According to MACE-MPA-0 (machine-learned potential), δ-TiH2 (No. 225) (remark: doubtful: the cell is unstable against strain in DFT) has a Hill-averaged shear modulus GH of 64.72 GPa, a Hill Young's modulus EH of 171.3 GPa, a C11 of 220.7 GPa, a C12 of 132.4 GPa, a C44 of 83.63 GPa and a Voigt-Reuss-Hill Poisson ratio ν_VRH of 0.324.
According to PBEsol, Mo2 W5 (No. 69) (+1.2% uniaxial strain along [010]) has a volume of 15.7 Å³ per atom.
According to PBEsol, Cd1 Mn1 Te2 (No. 156) (remark: not the ground state) has a cell parameter a of 4.515 Å, a c of 7.316 Å, a mass per unit volume of 5.431 g/cm³ and an avg. NN distance rNN of 2.726 Å.
At the PBEsol level, Mo1 W1 (No. 65) (-1% biaxial strain in the (100) plane) shows a total DOS at the Fermi energy of 0.530 states/eV per atom, a Fermi velocity averaged over the Fermi surface of 8.194 10⁵ m/s, an E(ε) − E(0) of 5.794 meV atom⁻¹ and a mean in-plane stress (negative in compression) of -5.900 GPa.
According to PBE, Hf1 N1 (No. 194) (+3% biaxial strain in the (0001) plane) (remark: doubtful: the k-mesh, or the interpolation on it, may be too coarse) has a mean density of states in a window of roughly ±0.2 eV centred on EF of 0.244 states/eV per atom and a Fermi velocity averaged over the Fermi surface of 5.128 10⁵ m/s.
At the PET-MAD-S 1.6 (machine-learned potential) level, Ga2 Ge1 Mg1 N4 (No. 82) (+1.5% biaxial strain in the (110) plane) shows a volume of 11.8 Å³ per atom.
According to EAM (force field), L12 Ag3Au (No. 221) has a volume of 16.8 Å³ per atom.
According to PBEsol, As1 Mn1 Ru1 (No. 189) (+1.5% biaxial strain in the (0001) plane) has a volume of 14.4 Å³ per atom. In experiments on unstrained As1 Mn1 Ru1 (P-62m), the volume is 14.76 Å³/atom (diffraction).